Calculated properties

| Formula | Space group | Case | Theory | Remark | Result | measured |
|---|---|---|---|---|---|---|
| Fe3As2O8 | P-1 | +1% biaxial strain in the (001) plane | DFT-HSE06 | - | a 5.257 Å; unit-cell edge length b 5.461 Å; length of lattice vector c 6.743 Å; D_calc 4.376 g/cc; average distance from each atom to its closest neighbor 1.753 Å; minimum distance from As to its nearest neighbors 1.667 Å | - |
| Pt3Pd4Sn | C2/m | - | HSE12s | - | average DOS within approximately ±0.2 eV of the Fermi level 0.612 states/eV per atom | - |
| Ti9Cd3CN2 | P-3m1 | - | HISS | - | calculated Eg 0.00 eV | - |
| tetragonal CsPbBr3 | - | -1% uniaxial strain along [001] | DFT-PBEsol | - | V/N 39.1 Å³ per atom | unstrained CsPbBr3 (Pnma): volume = 39.83 Å³/atom (diffraction) |
| NpAsS | P4/nmm | - | DFT-PBEsol | - | V/N 19.0 Å³ per atom | - |
| RuNiCu | Imm2 | +2.4% uniaxial strain along [010] | DFT-PBEsol | - | average DOS within approximately ±0.2 eV of the Fermi level 1.562 states/eV per atom; avg. Fermi velocity vF 2.049 10⁵ m/s; elastic strain energy 2.542 meV atom⁻¹; axial stress under uniaxial loading (tensile positive) 2.914 GPa | - |
| BaSrFeSbO6 | F-43m | - | LAK | - | net magnetization 0.50 μ_B/atom | - |
| Sr2Pb2Mg2P2BiSb | Cm | - | HSE12 | - | calculated Eg 0.81 eV | - |
| Cr4ZrSe8 | P-3m1 | spins alternating (10-10) planes | DFT-r2SCAN | doubtful: it includes the strain energy of another functional's geometry | energy difference ΔE relative to the ferromagnetically initialised solution 31.60 meV per Cr atom | - |
| RbScTe2 | P6_3/mmc | - | evGW@r²SCAN | - | calculated Eg (direct) 3.277 eV | - |
| Ag2Cd2InGa | Pm | +1.2% biaxial strain in the (001) plane | DFT-HSE06 | doubtful: it relaxed to a cell whose proportions differ from the given one's by over 8% | average DOS within approximately ±0.2 eV of the Fermi level 0.290 states/eV per atom; elastic strain energy 1.991 meV atom⁻¹; mean biaxial stress (tension positive) 1.229 GPa | - |
| Ba2In | P-62m | - | DFT-HSE06 | - | calculated Eg 0.00 eV | - |